Calculated properties

Within DFT (r2SCAN), the calcium iridium gallium nitride Ca2IrGaN [P4/mmm, tetragonal] is found to have a lattice parameter along the a axis of 5.024 angstrom, a lattice constant c of 3.774 angstrom, a mass per unit volume of 6.208 g/cm3 and a mean distance to the closest neighbouring atom of 2.388 angstrom. Ba2Ag2CoO2Se2 [I4/mmm] was studied in DFT-PBEsol, where its lattice parameter along the a axis equals 4.029 angstrom, its lattice constant c equals 21.06 angstrom, its mass per unit volume equals 7.181 g/cm3 and its mean distance to the closest neighbouring atom equals 2.490 angstrom. In experiments on Ba2Ag2CoO2Se2 (I4/mmm), a = 4.223, c = 20.036 Å (298 K, diffraction). ScIn2Te2S2 [Cm, monoclinic] was studied in DFT (r2SCAN), where its lattice parameter along the a axis equals 13.54 angstrom, its cell length b equals 3.974 angstrom, its lattice constant c equals 7.119 angstrom, its mass per unit volume equals 5.205 g/cm3, its mean distance to the closest neighbouring atom equals 2.724 angstrom and its conventional unit cell angle β equals 98.37 °. ordered Ge0.1Sn0.9 [R3m, rhombohedral] (ε_biax = +3% in the (0001) plane) was studied in DFT (r2SCAN), where its lattice parameter along the a axis equals 4.725 angstrom, its lattice constant c equals 55.30 angstrom, its mass per unit volume equals 5.316 g/cm3, its mean distance to the closest neighbouring atom equals 2.812 angstrom, its min. Ge–1NN distance equals 2.671 angstrom and its longest Ge–neighbour distance in the first coordination sphere equals 2.826 angstrom. BeCd4SSe4 [R3m, rhombohedral] was studied in DFT (r2SCAN), where its lattice parameter along the a axis equals 4.154 angstrom, its lattice constant c equals 51.74 angstrom, its mass per unit volume equals 5.196 g/cm3 and its mean distance to the closest neighbouring atom equals 2.493 angstrom. InGa4As2Sb3 [Imm2, orthorhombic] (ε_biax = +1% in the (001) plane) was studied in DFT (r2SCAN), where its lattice parameter along the a axis equals 4.304 angstrom, its cell length b equals 21.57 angstrom, its lattice constant c equals 5.982 angstrom, its mass per unit volume equals 5.435 g/cm3, its mean distance to the closest neighbouring atom equals 2.554 angstrom and its min. As–1NN distance equals 2.466 angstrom. ordered Mg0.75Zn0.25Se [Amm2, orthorhombic] was studied in DFT (r2SCAN), where its lattice parameter along the a axis equals 4.201 angstrom, its cell length b equals 10.14 angstrom, its lattice constant c equals 9.958 angstrom, its mass per unit volume equals 3.556 g/cm3, its mean distance to the closest neighbouring atom equals 2.513 angstrom and its min. Se–1NN distance equals 2.478 angstrom. Within r²SCAN+rVV10, W4SeTe7 [Cm] (+1.6% uniaxial strain along [001]) is found to have a lattice parameter along the a axis of 28.84 angstrom, a cell length b of 3.498 angstrom, a lattice constant c of 6.171 angstrom, a mass per unit volume of 9.325 g/cm3, a mean distance to the closest neighbouring atom of 2.679 angstrom and a min. Te–1NN distance of 2.716 angstrom. Within hybrid DFT (HSE06), the titanium rhodium arsenide TiRhAs [F-43m, cubic] is found to have a lattice parameter along the a axis of 5.823 angstrom, a mass per unit volume of 7.592 g/cm3, a mean distance to the closest neighbouring atom of 2.521 angstrom, a min. Ti–1NN distance of 2.521 angstrom and a longest Ti–neighbour distance in the first coordination sphere of 2.521 angstrom. the potassium thallium vanadium selenide K2TlVSe4 [I-42m, tetragonal] (+1% [001] uniaxial strain) was studied in hybrid DFT (HSE06), where its lattice parameter along the a axis equals 8.002 angstrom, its lattice constant c equals 7.875 angstrom, its mass per unit volume equals 4.277 g/cm3, its mean distance to the closest neighbouring atom equals 2.640 angstrom, its min. K–1NN distance equals 3.305 angstrom and its longest K–neighbour distance in the first coordination sphere equals 3.305 angstrom. Within r²SCAN+D3(BJ), the zirconium selenide ZrSe5 [Cmcm, orthorhombic] (-2.4% [001] uniaxial strain) is found to have a lattice parameter along the a axis of 3.724 angstrom, a cell length b of 13.82 angstrom, a lattice constant c of 12.05 angstrom, a mass per unit volume of 5.205 g/cm3, a mean distance to the closest neighbouring atom of 2.545 angstrom and a min. Zr–1NN distance of 2.730 angstrom. Within DFT (r2SCAN), TiTaCo2Si2 [Amm2] (-1.2% biaxial strain in the (010) plane) is found to have a lattice parameter along the a axis of 3.781 angstrom, a cell length b of 3.269 angstrom, a lattice constant c of 12.51 angstrom, a mass per unit volume of 8.652 g/cm3, a mean distance to the closest neighbouring atom of 2.441 angstrom and a min. Co–1NN distance of 2.384 angstrom. AlVO4 [Cmcm] was studied in DFT (r2SCAN), where its lattice parameter along the a axis equals 5.497 angstrom, its cell length b equals 8.065 angstrom, its lattice constant c equals 5.822 angstrom, its mass per unit volume equals 3.652 g/cm3 and its mean distance to the closest neighbouring atom equals 1.735 angstrom. Within r²SCAN+rVV10, GeSbTe3 [R3m, rhombohedral] (-1.6% [1-100] uniaxial strain) is found to have a lattice parameter along the a axis of 4.051 angstrom, a lattice constant c of 31.36 angstrom, a mass per unit volume of 6.377 g/cm3, a mean distance to the closest neighbouring atom of 2.910 angstrom, a min. Te–1NN distance of 2.778 angstrom and a longest Te–neighbour distance in the first coordination sphere of 3.123 angstrom. Within hybrid DFT (HSE06), hexagonal CdS (-1.5% [1-100] uniaxial strain) is found to have a lattice parameter along the a axis of 4.130 angstrom, a lattice constant c of 6.797 angstrom, a mass per unit volume of 4.726 g/cm3, a mean distance to the closest neighbouring atom of 2.541 angstrom, a min. S–1NN distance of 2.541 angstrom and a longest S–neighbour distance in the first coordination sphere of 2.551 angstrom. Experimentally, unstrained CdS (greenockite (wurtzite), P63mc) has a = 4.15, c = 6.73 Å. Experimentally, unstrained CdS (greenockite, hexagonal, P63mc) has a density of 4.82 g/cm³. Ag2AsS3 [Imm2, orthorhombic] (ε_biax = -3% in the (100) plane) was studied in DFT-PBEsol, where its lattice parameter along the a axis equals 4.485 angstrom, its cell length b equals 11.09 angstrom, its lattice constant c equals 4.979 angstrom, its mass per unit volume equals 5.187 g/cm3, its mean distance to the closest neighbouring atom equals 2.329 angstrom and its min. As–1NN distance equals 2.220 angstrom. Within DFT (r2SCAN), CdHg5Se2Te4 [Cm, monoclinic] (P = 2 GPa) is found to have a lattice parameter along the a axis of 14.89 angstrom, a cell length b of 4.502 angstrom, a lattice constant c of 12.65 angstrom, a mass per unit volume of 7.715 g/cm3, a mean distance to the closest neighbouring atom of 2.707 angstrom and a min. Se–1NN distance of 2.631 angstrom. the strontium hafnium sulfide Sr2HfS4 [Pbam, orthorhombic] was studied in DFT (r2SCAN), where its lattice parameter along the a axis equals 7.339 angstrom, its cell length b equals 11.94 angstrom, its lattice constant c equals 3.992 angstrom, its mass per unit volume equals 4.575 g/cm3, its mean distance to the closest neighbouring atom equals 2.660 angstrom and its min. S–1NN distance equals 2.505 angstrom. Within DFT (r2SCAN), NiMn [R-3m] is found to have a lattice parameter along the a axis of 2.618 angstrom, a lattice constant c of 24.73 angstrom, a mass per unit volume of 7.711 g/cm3 and a mean distance to the closest neighbouring atom of 2.508 angstrom. Within DFT (r2SCAN), the magnesium cadmium zinc oxide Mg2CdZnO4 [I-42m, tetragonal] is found to have a lattice parameter along the a axis of 4.708 angstrom, a lattice constant c of 9.240 angstrom, a mass per unit volume of 4.709 g/cm3, a mean distance to the closest neighbouring atom of 2.004 angstrom, a min. Cd–1NN distance of 2.186 angstrom and a longest Cd–neighbour distance in the first coordination sphere of 2.186 angstrom. the strontium gold silicide Sr2Au3Si [Pmm2, orthorhombic] was studied in DFT (r2SCAN), where its lattice parameter along the a axis equals 4.160 angstrom, its cell length b equals 4.540 angstrom, its lattice constant c equals 7.888 angstrom, its mass per unit volume equals 8.853 g/cm3, its mean distance to the closest neighbouring atom equals 2.784 angstrom and its average distance from Si to its 3 nearest neighbors equals 2.468 angstrom. the strontium lanthanum tin oxide SrLa2SnO6 [R-3, rhombohedral] (-1.5% [11-20] uniaxial strain) was studied in DFT (r2SCAN), where its lattice parameter along the a axis equals 6.132 angstrom, its lattice constant c equals 14.48 angstrom, its mass per unit volume equals 6.198 g/cm3, its mean distance to the closest neighbouring atom equals 2.165 angstrom, its min. Sr–1NN distance equals 2.437 angstrom and its longest Sr–neighbour distance in the first coordination sphere equals 2.467 angstrom. rocksalt GaTe was studied in DFT (r2SCAN), where its lattice parameter along the a axis equals 5.852 angstrom, its mass per unit volume equals 6.539 g/cm3, its mean distance to the closest neighbouring atom equals 2.926 angstrom and its average distance from Ga to its 6 nearest neighbors equals 2.926 angstrom. Experiment gives GaTe (monoclinic, C2/m) a density of 5.44 g/cm³. Within r²SCAN+D3(BJ), SrZnAsI [R-3m, rhombohedral] is found to have a lattice parameter along the a axis of 4.311 angstrom, a lattice constant c of 43.99 angstrom, a mass per unit volume of 4.994 g/cm3 and a mean distance to the closest neighbouring atom of 2.867 angstrom.